DFT results

LaOI in #129, sheet, 1L by LDA → E_f -3.11 eV atom⁻¹
Hf5Al2C3 in #166 by PET-MAD-S 1.6 (machine-learned potential) → E_f -0.87 eV atom⁻¹
NaAgSc2Te2Se2 in #123 by GGA-PBEsol → E_f -0.98 eV atom⁻¹
YGaAl2O6 in #155 by MACE-MPA-0 (machine-learned potential) → E_f -2.89 eV atom⁻¹
Ti4CN3 in #123 by LDA (remark: doubtful: it includes the strain energy of another functional's geometry) → E_f -2.06 eV atom⁻¹
CuZn in #166 by SevenNet-l3i5 (machine-learned potential) → E_f -0.08 eV atom⁻¹ [experiment: CuZn (Pm-3m): formation enthalpy = -23.9 kJ/mol]
HfSn2S5Se in #8 by vdW-DF-cx (remark: doubtful: it includes the strain energy of another functional's geometry) → E_f -0.87 eV atom⁻¹
Bi6Te6SeS2, sheet by PET-OMAD-S (machine-learned potential) → E_f -0.28 eV atom⁻¹
SnSiC2 in #186 by GGA-PBE → E_f 0.41 eV atom⁻¹
In6Te2Se3S in Cm, sheet, 1 layer by MACE-MPA-0+D3(BJ) (machine-learned potential) → E_f -0.37 eV atom⁻¹
BaSr2O3 in P-3m1 by GGA-PBE (remark: doubtful: it includes the strain energy of another functional's geometry) → E_f -2.60 eV atom⁻¹
Ca12BiP2Sb3O3 in #42 by GGA-PBEsol → E_f -1.68 eV atom⁻¹